DFT results

compound & space group & case & theory & calculated band gap [eV] & measured \\
\hline
AgI-IV & - & - & HSE06+D3 & 2.27 & AgI (phase not stated): band gap 2.8 eV (298 K) \\
BaNbS3 & P63/mmc & - & r2SCAN & 0.00 & - \\
BeTe & P63mc & - & DD-RSH-CAM with spin-orbit coupling & 2.82 & BeTe (zincblende, F-43m): band gap 2.7 eV \\
Sc2S3 & C2/m & - & HSE06 & 1.93 & Sc2S3 (Fddd): band gap 2.53 eV (powder, diffuse reflection spectroscopy) \\
HfSeIBr & Pnma & - & HSE06 & 2.24 & - \\
ScSbO3 & R-3 & - & GW (G0W0 from r2SCAN) & 4.92 & - \\
NaTaO3 & R-3 & - & evGW0 & 7.55 & NaTaO3 (perovskite, Pnma): band gap 4.0 eV (powder, solid-state synthesis at 850 °C) \\
Cs2BrClF2 & R-3m & - & HSE06 & 4.72 & - \\
BaAl4O7 & Pnma & - & HSE06 & 6.10 & - \\
hexagonal Li2O2 & P63/mmc & start: HSE06 & GW (G0W0 from HSE06) & 6.79 & optical gap 3.0 eV (powder, 295 K, UV/Vis diffuse reflectance) \\
HfSeS2 & Pm & start: r²SCAN & GW (G0W0 from r2SCAN) & 1.47 & - \\
KBiP2Se6 & P21 & - & HSE06 & 2.50 & - \\
Ge2ON2 & Cmc21 & - & r2SCAN+D4 & 3.45 & - \\
perovskite KMgF3 & - & - & HSE06 & 9.72 & - \\
KLiPtS3 & Cmcm & - & r2SCAN & 0.53 & - \\
NaCuO2 & Cmcm & - & HSE06 & 2.48 & - \\
rhombohedral BN & - & - & DD-r2SCANH & 6.77 & optical gap 5.95 eV (3-layer polytype, 8 K, micro-photoluminescence) \\
Li5AlS4 & P21/m & - & HSE06 & 4.67 & - \\
SeO3 & R-3c & - & r2SCAN & 1.22 & - \\
AcNbO4 & I41/a & - & HSE06 & 6.05 & - \\
CsTaO3 & Pmma & - & HSE06 & 3.96 & - \\
Li2SrTe2 & P-3m1 & - & HSE06 & 3.16 & - \\
SrZrO3 & Pnma & - & r2SCAN & 4.28 & - \\
Hg3Te2O4F4 & P-1 & - & HSE06 & 4.20 & - \\